Task: estimate the GGA-PBE result for Hg7InS6Cl5 (P-1).
Answer: energy of formation -0.47 eV/atom

When W18O49 (P2/m) is measured, the formation enthalpy is -13800 kJ/mol (monoclinic).
Q: What does GGA-PBE give for tungsten violet oxide (W₁₈O₄₉) (P2/m)?
A: The energy of formation is -2.15 eV/atom.

As measured, BeAl6O10 (phase not stated) has a formation enthalpy of -5624 kJ/mol (298 K).
Q: What does revPBE give for beryllium hexaaluminate (BeAl₆O₁₀) (P2₁/c)?
A: The energy of formation is -2.79 eV/atom.

Task: estimate the revTPSS result for Cs2HgSe2 (Pbam).
Answer: energy of formation -0.93 eV/atom

Task: estimate the RPBE result for BaEr₂ZnO₅ (Pnma).
Answer: energy of formation -2.71 eV/atom

In experiments on BiSeI (Pnma), the formation enthalpy is -102.7 kJ/mol (powder, 298 K, EMF of concentration cells).
Q: What does r²SCANh give for BiSeI (Pnma)?
A: The energy of formation is -0.49 eV/atom.

In experiments on LiBr (Fm-3m), the formation enthalpy is -83.9 kcal/mol (NaCl type, 298 K).
Task: estimate the BEEF-vdW result for rock-salt LiBr (Fm-3m).
Answer: energy of formation -1.58 eV/atom

Task: estimate the vdW-DF-cx result for KEuPSe₄ (P2₁/m).
Answer: energy of formation -0.99 eV/atom

When CuS (P63/mmc) is measured, the formation enthalpy is -53.1 kJ/mol (covellite, 298.15 K).
Q: What does r²SCAN+rVV10 give for covellite CuS (P63/mmc)?
A: The energy of formation is -0.28 eV/atom.

Experiment gives Pd2In3 (P-3m1) a formation enthalpy of -276.1 kJ/mol (powder, 320 K, tin solution calorimetry).
Task: estimate the PET-OMATPES (a learned potential that was trained on r²SCAN), at its own relaxed structure and not DFT's result for Pd2In3 (P-3m1).
Answer: energy of formation -0.55 eV/atom

As measured, Co2TiAl (Fm-3m) has a formation enthalpy of -220 kJ/mol (powder, 298 K, high-temperature direct synthesis calorimetry).
Task: estimate the HSE06+D3 result for Heusler Co₂TiAl.
Answer: energy of formation -0.68 eV/atom

Experiment gives BaTiO3 (tetragonal, P4mm) a formation enthalpy of -1641 kJ/mol, or -3.402 eV/atom.
Task: estimate the HSE result for cubic barium titanium oxide.
Answer: energy of formation -3.22 eV/atom

Task: estimate the HSE06+D3 result for HoIr2 (Fd-3m).
Answer: energy of formation -0.91 eV/atom

Q: What does HSEsol give for EuGa₂Se₄ (Fddd)?
A: The energy of formation is -1.21 eV/atom.

Task: estimate the r²SCAN result for H-phase Ti₂CS.
Answer: energy of formation -1.43 eV/atom

When RhPb (P6/mmm) is measured, the formation enthalpy is -33 kJ/mol (high-temperature direct synthesis calorimetry).
Task: estimate the OFR2 result for RhPb (P6/mmm).
Answer: energy of formation -0.10 eV/atom